DFT results

In experiments on LiO3 (Imm2), the volume is 9.78 Å³/atom (diffraction). LiO3 [Imm2] was studied in LDA, where its cell volume per atom equals 8.7 Å^3/atom.

Within HSE06, Na4Ba4SeS3F4 [I4mm, tetragonal] is found to have a cell volume per atom of 23.0 Å^3/atom.

PdPt2Ca4 [R-3m, rhombohedral] was studied in PBEsol, where its cell volume per atom equals 23.2 Å^3/atom.

RhPdCaGeP [C2, monoclinic] was studied in BEEF-vdW, where its cell volume per atom equals 17.8 Å^3/atom.

RuCeAsO [P4/nmm, tetragonal] was studied in PBEsol, where its cell volume per atom equals 16.3 Å^3/atom.

GaIn3Sb4 [Amm2, orthorhombic] was studied in LDA, where its cell volume per atom equals 34.1 Å^3/atom.

MnFe3Ni2 [C2/m] was studied in MEAM (force field), where its cell volume per atom equals 11.7 Å^3/atom.

Within PET-MAD-S 1.6 (machine-learned potential), Ta2LaSi2C [P4/mmm, tetragonal] is found to have a cell volume per atom of 17.4 Å^3/atom.

B12SbP [R3m, rhombohedral] was studied in MACE-MPA-0 (machine-learned potential), where its cell volume per atom equals 9.8 Å^3/atom.

Within r2SCAN+D3(BJ), PdPt5Te12 [C2/m, monoclinic] is found to have a cell volume per atom of 25.9 Å^3/atom.

InCd2NaS4 [Cm, monoclinic] was studied in PBEsol, where its cell volume per atom equals 25.5 Å^3/atom.

Within HSE06, niobyl arsenate [P4/n, tetragonal] is found to have a cell volume per atom of 12.9 Å^3/atom.